Computed values

When Y4CuS3 (space group Pm-3m) is calculated with the learned potential PET-MAD, at its own relaxed structure and not DFT's, the volume V after geometry optimisation with a machine-learned force field is 21.79 Å^3/atom, the MLIP formation energy (MLIP-relaxed structures) is -1.748 eV atom⁻¹ and the machine-learned force field energy above the hull of competing phases at MLFF-optimised geometries is 36 meV/atom.
Experimentally, NaBO2 (R-3c) has a volume of 11.08 Å³/atom (diffraction) and a formation enthalpy of -977 kJ/mol, or -2.531 eV/atom (298 K). We ran the learned potential PET-MAD, at its own relaxed structure and not DFT's on NaBO2 (space group Cmc21) and found that its volume V after geometry optimisation with a machine-learned force field is 12.70 Å^3/atom, its MLIP formation energy (MLIP-relaxed structures) is -2.402 eV atom⁻¹ and its machine-learned force field energy above the hull of competing phases at MLFF-optimised geometries is 42 meV/atom.
We ran the learned potential PET-OMATPES, at its own relaxed structure and not DFT's on ZrTiCoSb2 (space group R3m) and found that its volume V after geometry optimisation with a machine-learned force field is 20.11 Å^3/atom, its MLIP formation energy (MLIP-relaxed structures) is -0.610 eV atom⁻¹ and its machine-learned force field energy above the hull of competing phases at MLFF-optimised geometries is 127 meV/atom.
When LiBS4 (space group I-4c2) is calculated with the learned potential PET-MAD, at its own relaxed structure and not DFT's, the volume V after geometry optimisation with a machine-learned force field is 19.05 Å^3/atom, the MLIP formation energy (MLIP-relaxed structures) is -0.478 eV atom⁻¹ and the machine-learned force field energy above the hull of competing phases at MLFF-optimised geometries is 147 meV/atom.
When In3NbF6 (space group P-3) is calculated with the learned potential PET-MAD, at its own relaxed structure and not DFT's, the volume V after geometry optimisation with a machine-learned force field is 18.29 Å^3/atom, the MLIP formation energy (MLIP-relaxed structures) is -2.329 eV atom⁻¹ and the machine-learned force field energy above the hull of competing phases at MLFF-optimised geometries is 92 meV/atom.
When KMo2ReTe3 (space group P21/m) is calculated with the learned potential PET-MAD, at its own relaxed structure and not DFT's, the volume V after geometry optimisation with a machine-learned force field is 26.89 Å^3/atom, the MLIP formation energy (MLIP-relaxed structures) is -0.496 eV atom⁻¹ and the machine-learned force field energy above the hull of competing phases at MLFF-optimised geometries is 37 meV/atom.
When HfTe (space group P4/nmm) is calculated with the learned potential PET-MAD, at its own relaxed structure and not DFT's, the volume V after geometry optimisation with a machine-learned force field is 25.92 Å^3/atom, the MLIP formation energy (MLIP-relaxed structures) is -0.854 eV atom⁻¹ and the machine-learned force field energy above the hull of competing phases at MLFF-optimised geometries is -40 meV/atom.
We ran the learned potential PET-MAD, at its own relaxed structure and not DFT's on fluorite-type RhH2 and found that its volume V after geometry optimisation with a machine-learned force field is 6.76 Å^3/atom, its MLIP formation energy (MLIP-relaxed structures) is 0.053 eV atom⁻¹ and its machine-learned force field energy above the hull of competing phases at MLFF-optimised geometries is 53 meV/atom.
When Tc3C (space group R-3m) is calculated with the learned potential PET-MAD, at its own relaxed structure and not DFT's, the volume V after geometry optimisation with a machine-learned force field is 12.29 Å^3/atom, the MLIP formation energy (MLIP-relaxed structures) is 0.189 eV atom⁻¹ and the machine-learned force field energy above the hull of competing phases at MLFF-optimised geometries is 242 meV/atom.
When Ac3RhIr2Sn3 (space group P-62m) is calculated with the learned potential PET-MAD, at its own relaxed structure and not DFT's, the volume V after geometry optimisation with a machine-learned force field is 24.51 Å^3/atom, the MLIP formation energy (MLIP-relaxed structures) is -0.739 eV atom⁻¹ and the machine-learned force field energy above the hull of competing phases at MLFF-optimised geometries is 2 meV/atom.
We ran the learned potential PET-MAD, at its own relaxed structure and not DFT's on K2ZrTe2S (space group Cmc21) and found that its volume V after geometry optimisation with a machine-learned force field is 35.16 Å^3/atom, its MLIP formation energy (MLIP-relaxed structures) is -1.404 eV atom⁻¹ and its machine-learned force field energy above the hull of competing phases at MLFF-optimised geometries is 17 meV/atom.
When Cr2BeB3 (space group P63/mmc) is calculated with the learned potential PET-OMATPES, at its own relaxed structure and not DFT's, the volume V after geometry optimisation with a machine-learned force field is 7.36 Å^3/atom, the MLIP formation energy (MLIP-relaxed structures) is -0.208 eV atom⁻¹ and the machine-learned force field energy above the hull of competing phases at MLFF-optimised geometries is 196 meV/atom.
When Hg2Al2Te5 (space group Imm2) is calculated with the learned potential PET-MAD, at its own relaxed structure and not DFT's, the volume V after geometry optimisation with a machine-learned force field is 34.02 Å^3/atom, the MLIP formation energy (MLIP-relaxed structures) is -0.397 eV atom⁻¹ and the machine-learned force field energy above the hull of competing phases at MLFF-optimised geometries is 39 meV/atom.
When KNi3PbS2 (space group R-3m) is calculated with the learned potential PET-OMATPES, at its own relaxed structure and not DFT's, the volume V after geometry optimisation with a machine-learned force field is 21.08 Å^3/atom, the MLIP formation energy (MLIP-relaxed structures) is -0.499 eV atom⁻¹ and the machine-learned force field energy above the hull of competing phases at MLFF-optimised geometries is 76 meV/atom.
We ran the learned potential PET-OMATPES, at its own relaxed structure and not DFT's on CoRu2Ga3Ge2 (space group C2) and found that its volume V after geometry optimisation with a machine-learned force field is 14.58 Å^3/atom, its MLIP formation energy (MLIP-relaxed structures) is -0.241 eV atom⁻¹ and its machine-learned force field energy above the hull of competing phases at MLFF-optimised geometries is 83 meV/atom.
We ran the learned potential PET-MAD, at its own relaxed structure and not DFT's on BiAcBr (space group Cmcm) and found that its volume V after geometry optimisation with a machine-learned force field is 36.78 Å^3/atom, its MLIP formation energy (MLIP-relaxed structures) is -1.535 eV atom⁻¹ and its machine-learned force field energy above the hull of competing phases at MLFF-optimised geometries is 30 meV/atom.